Al₃V₃N₈ (R3̄m), (0001) biaxial strain, ε = -1.5% by DFT (PBE) → cell length a 5.729 Å, lattice parameter c 14.26 Å, crystal density 4.250 g/cm³, mean nearest-neighbour distance 1.872 Å, shortest N–X distance (X in the first shell) 1.828 Å, longest N bond length in the first coordination shell 2.020 Å
Pb₄SiC₃ (P3m1) by rev-vdW-DF2 → crystal density 8.819 g/cm³, mean nearest-neighbour distance 2.269 Å, cell length a 3.717 Å, lattice parameter c 14.05 Å, mean Pb-site bond distance (CN = 3) 2.456 Å
In₂Ga₃AlSb₆ (P3m1) by DFT (PBEsol) → lowest Γ-point phonon frequency excluding acoustic modes (imaginary reported as negative) 25.04 cm-1
Zr₃TiO₆Se₂ (Pm), pressure: 12 GPa by DFT (r2SCAN) → atomic volume 13.7 Å3/atom
Nb₃Al₅ (Pmmm), (001) biaxial strain, ε = -1.5% by DFT (PBEsol) (remark: doubtful) → elastic strain energy 5.621 meV per atom
InGaZnO₄ (R3m), (0001) biaxial strain, ε = +1.6% by PBE+D3 → theoretical bandgap 1.12 eV; vs experiment: unstrained InGaZnO4 (R-3m): band gap 3.27 eV (powder, optical gap)
ScSbSe₂Te (P2/m) by PBE+D3(BJ) → crystal density 5.630 g/cm³, mean nearest-neighbour distance 2.743 Å, cell length a 7.003 Å, b 3.985 Å, lattice parameter c 9.864 Å, cell angle beta (conventional cell) 104.3 deg
B₂O₃ (R3̄c) by r²SCAN+rVV10 → crystal density 2.408 g/cm³, mean nearest-neighbour distance 1.368 Å, cell length a 4.360 Å, lattice parameter c 17.50 Å, mean O-site bond distance (CN = 2) 1.368 Å; vs experiment: B2O3 (amorphous, vitreous): density 1.844 g/cm³ (298 K)
ZnCd₃S₄ (Amm2), ordered Imm2 structure by DFT (PBE) → energy difference ΔE with respect to the P4̄3m ordered configuration 8.364 meV per atom
CaSrGe₂O₆ (P4/mmm) by SevenNet-0 (machine-learned potential) → formation energy per atom -2.22 eV atom⁻¹
Mo₂SSe₂Te (Pm), -3% uniaxial deformation along [010] by rev-vdW-DF2 → theoretical smallest valence-to-conduction band gap at the same k-point 0.872 eV
BaSrHf₂O₆ (Pmm2) by DFT (PBEsol) (remark: doubtful) → harmonic average of the effective mass of holes over crystal directions 1.159 m_e
SnZnSi₂O₆ (C2/c), (100) biaxial strain, ε = +0.75% by rSCAN → theoretical smallest valence-to-conduction band gap at the same k-point 3.650 eV
WMoSe4 (P-6m2), +1.5% biaxial strain in the (0001) plane by DFT (LDA) → me* 0.52 m_e
HfTi3O8 (P2/m) by GFN1-xTB (tight binding) → harmonic average of the effective mass of holes over crystal directions 0.861 m_e
Cs₂NaYCl₆ (P4/mmm), P4/mmm ordered phase, 67% dissimilar pairs by DFT (r2SCAN) → energy difference ΔE with respect to the Fm3̄m ordered configuration 39.94 meV per atom
SbBiN₂O (Cc), shear strain of +5.4% between the [010] and [001] directions by DFT (PBEsol) → theoretical bandgap 0.41 eV
CoNi2Cu2 (R3m), at 15 GPa by PET-OMat-S (machine-learned potential) → atomic volume 10.4 Å3/atom
TaNbAs₂ (Imm2), (001) biaxial strain, ε = +1% by DFT (r2SCAN) → cell length a 3.476 Å, b 3.490 Å, lattice parameter c 11.65 Å, crystal density 9.952 g/cm³, mean nearest-neighbour distance 2.623 Å, shortest Nb–X distance (X in the first shell) 2.624 Å
HfZrBr₄Cl₄ (P2) by DFT (LDA) (remark: doubtful) → me* 3.93 m_e
Al₂CoCu (P4/mmm), +0.8% uniaxial deformation along [110] by DFT (PBEsol) → cell length a 2.855 Å, lattice parameter c 5.932 Å, crystal density 6.060 g/cm³, mean nearest-neighbour distance 2.475 Å, shortest Co–X distance (X in the first shell) 2.448 Å, longest Co bond length in the first coordination shell 2.458 Å
HfZrO4 (Cmmm) by DFT (PBEsol) → relative energy vs. the R3̄m polymorph 9.01 meV per atom
pyrite-type RuTe₂ by DFT (r2SCAN) → crystal density 8.861 g/cm³, mean nearest-neighbour distance 2.667 Å, cell length a 6.440 Å, mean Ru-site bond distance (CN = 6) 2.667 Å; vs experiment: density 9.066 g/cm³ (pyrite), a = 6.403 Å (pyrite)
CaAl₂ZrO₆ (R32), pressure: 4.5 GPa by DFT (PBEsol) → cell length a 5.176 Å, lattice parameter c 12.40 Å, crystal density 4.870 g/cm³, mean nearest-neighbour distance 1.920 Å